PbFCl-type lanthanum fluoroselenide (space group P4/nmm, tetragonal) was studied in HSE06 hybrid DFT, where its theoretical least direct gap equals 1.99 eV, its theoretical band gap with spin-orbit coupling equals 1.82 eV and its theoretical least direct gap with spin-orbit coupling equals 1.82 eV. As measured, it has a band gap of 2.3 eV (powder, diffuse reflectance) and a band gap of 2.2 eV. Hf2Nb3Si4 (space group P21/c) was studied in r2SCAN meta-GGA, where its states at the Fermi level per eV per atom of its element (Hf 5d) equals 0.38, its states at the Fermi level per eV per atom of its element (Nb 4d) equals 0.54 and its states at the Fermi level per eV per atom of its element (Si 3p) equals 0.075. Tl2SmTbS4 (space group P2/m) was studied in r2SCAN+rVV10, where its nearest neighbours (Tb–S) equals 2.76 Å, its nearest neighbours (Sm–S) equals 2.80 Å and its nearest neighbours (Tl–S) equals 3.20 Å. ZnAuTa2 (space group Cmm2, orthorhombic) was studied in r2SCAN meta-GGA, where its interband ε2 (3 eV) equals 13 and its interband ε2 (5 eV) equals 12. SrLi2SbH (space group Cmcm, orthorhombic) was studied in r2SCAN meta-GGA, where its electron density of states mass equals 1.8 m_e, its effective density of conduction states at 300 K equals 6e+19 per cm³, its distance to the next conduction band equals 0.00 eV, its hole mass equals 0.35 m_e, its hole density of states mass equals 0.70 m_e and its effective density of valence states at 300 K equals 1.5e+19 per cm³. Within r2SCAN meta-GGA, Ir3W2B5 (space group Imm2, orthorhombic) is found to have a theoretical band gap of 0.00 eV. Within r2SCAN with spin–orbit coupling, SnAu2BaSeS3 (space group P1, triclinic) is found to have a r2SCAN gap with the coupling of 0.97 eV. Within r2SCAN meta-GGA, Zr3Pd4P4 (space group Immm) is found to have a plasma frequency of 2.37 eV, a rms Fermi velocity of 3.58 ×10⁵ m/s, a resistivity times mean free path of 35.3 ×10⁻¹⁶ Ω m², a lowest plasma frequency of 2.19 eV, a highest plasma frequency of 2.57 eV and a resistivity times mean free path along best axis of 30.5 ×10⁻¹⁶ Ω m². Within r2SCAN+rVV10, CrAlTe4 (space group P2/m, monoclinic) is found to have a field gradient Vzz (Al) of 0.36 ×10²¹ V/m², a field gradient's asymmetry (Al) of 0.67, a quadrupole coupling size (Al) of 1.28 MHz, a highest NQR line (Al) of 0.357 MHz, a field gradient Vzz (Cr) of -0.90 ×10²¹ V/m² and a field gradient's asymmetry (Cr) of 0.80. Within r2SCAN+rVV10 shifted to the HSE06 gap, C12H15ClN2OS (space group P-1) is found to have a refractive index at 589 nm (at 37° from b) of 1.66, a refractive index at 589 nm (at 35° from a) of 1.76 and a refractive index at 589 nm (at 27° from c) of 1.85. Mn3WZr2 (space group R-3m, rhombohedral) was studied in r2SCAN meta-GGA, where its permittivity at 633 nm (ε1) equals 3.8 and its permittivity at 633 nm (ε2) equals 29. VCoRu2 (space group P4/mmm) was studied in r2SCAN meta-GGA, where its volume equals 12.6 Å³ per atom. Within r2SCAN meta-GGA, Ga2MgTeO6 (space group C2/c, monoclinic) is found to have a gap slope with pressure of 17.2 meV/GPa, a theoretical gap slope with log volume of -1.77 eV, a theoretical least direct gap slope with log volume of -1.30 eV and a hydrostatic bulk modulus of 103 GPa. Within r2SCAN meta-GGA, InCuLa2Se5 (space group Pnma, orthorhombic) is found to have a quadrupole coupling size (In) of 61.3 MHz and a highest NQR line (In) of 10.2 MHz. Within r2SCAN meta-GGA, Zn4Pt5Nb (space group P4/mmm, tetragonal) is found to have an interband ε2 (0.5 eV) of 51, an interband ε2 (0.75 eV) of 43, an interband ε2 (1 eV) of 41, an interband ε2 (1.25 eV) of 33, an interband ε2 (1.5 eV) of 23 and an interband ε2 (2 eV) of 18. Within r2SCAN meta-GGA, RuMg3Er2 (space group P4/mmm, tetragonal) is found to have a colour CIELAB (L*) of 85, a colour CIELAB (a*) of 1, a colour CIELAB (b*) of 1 and a colour CIELAB (C*) of 2. Within r2SCAN meta-GGA, Zr3CS3 (space group P21/m) is found to have a mean interband ε2 from 800 to 2500 nm of 12. Within r2SCAN meta-GGA, BiNa3O3 (space group I-43m, cubic) is found to have a shear modulus of 28.9 GPa, a Young's modulus of 71.4 GPa, a Poisson ratio of 0.24, a density of 4.88 g/cm³, a hydrostatic bulk modulus of 45.0 GPa and a universal anisotropy index of 0.01. Al5Ni4Ti (space group P4/mmm, tetragonal) was studied in r2SCAN meta-GGA, where its bulk modulus equals 161 GPa. InTmBa2Se5 (space group Cmc21, orthorhombic) was studied in HSE06 hybrid DFT (remark: 4f levels left out), where its theoretical least direct gap equals 2.08 eV. Within r2SCAN meta-GGA, Ru4VTa5 (space group P4/mmm, tetragonal) is found to have a shear modulus of 90.6 GPa, a Young's modulus of 243 GPa, a Poisson ratio of 0.34, a density of 14.4 g/cm³, a hydrostatic bulk modulus of 250 GPa and a universal anisotropy index of 0.16. AlAgY6 (space group I4/mmm, tetragonal) was studied in r2SCAN meta-GGA, where its largest spin moment within a sphere equals 0.37 μB. Sr5N2Se2 (space group C2/m) was studied in r2SCAN+rVV10, where its energy above hull equals 67 meV/atom, its cohesive energy equals 4.15 eV/atom and its density equals 4.42 g/cm³. Within r2SCAN meta-GGA, SnZn4Ag3Ba2 (space group P-4m2, tetragonal) is found to have a volume of 23.7 Å³ per atom. Within r2SCAN+rVV10, diindium selenide (space group P-3m1, trigonal) is found to have a states at the Fermi level per eV per atom of its element (In 5s) of 0.12, a states at the Fermi level per eV per atom of its element (In 5p) of 0.23 and a states at the Fermi level per eV per atom of its element (Se 4p) of 0.12. Within r2SCAN meta-GGA, CuYSrSe3 (space group Pnma, orthorhombic) is found to have an electron density of states mass of 0.71 m_e, an effective density of conduction states at 300 K of 1.5e+19 per cm³, a distance to the next conduction band of 0.23 eV, a hole mass of 0.89 m_e, a hole density of states mass of 1.1 m_e and an effective density of valence states at 300 K of 2.8e+19 per cm³. Within r2SCAN meta-GGA, Os2Pr (space group Fd-3m, cubic) is found to have a unscreened plasma energy of free electrons of 4.12 eV, a lowest plasmon of 14.57 eV, a plasmonic quality −ε1/ε2 at 633 nm of 0.56, a sunlight absorbed by an opaque piece of 33 %, a daylight through a 10 nm film of 13 % and a mean interband ε2 from 800 to 2500 nm of 52. Within r2SCAN+U+rVV10, NiRb2Br2Cl4 (space group I4/mmm, tetragonal) is found to have a field gradient Vzz (Cl) of 26.0 ×10²¹ V/m², a field gradient's asymmetry (Cl) of 0.01, a quadrupole coupling size (Cl) of 51.3 MHz and a highest NQR line (Cl) of 25.7 MHz. Within r2SCAN meta-GGA, ScNaSiS4 (space group P21/m, monoclinic) is found to have a distance to the next valence band of 0.13 eV. Within r2SCAN+U shifted to the HSE06 gap, Sn3NiLi2O8 (space group R-3m, rhombohedral) is found to have a refractive index at long wavelengths of 1.85, an electronic permittivity of 3.43, a refractive index at 589 nm of 1.89, a birefringence at long wavelengths of 0.020, a birefringence at 589 nm of 0.018 and a Abbe number of 38. Within r2SCAN+rVV10, C14H15BrO3 (space group P21, monoclinic) is found to have a nearest neighbours (C–H) of 1.08 Å, a nearest neighbours (C–O) of 1.21 Å, a nearest neighbours (C–C) of 1.39 Å and a nearest neighbours (C–Br) of 1.98 Å. Within r2SCAN meta-GGA, Y5In4 (space group P63/mcm) (remark: metallic, and in good metals electrons carry most of the heat) is found to have a bulk over shear modulus of 1.71, a longitudinal sound speed of 4.17 km/s, a transverse sound speed of 2.39 km/s, a mean sound speed of 2.65 km/s, a Debye temperature of 261 K and a minimum lattice thermal conductivity of 0.54 W/(m K).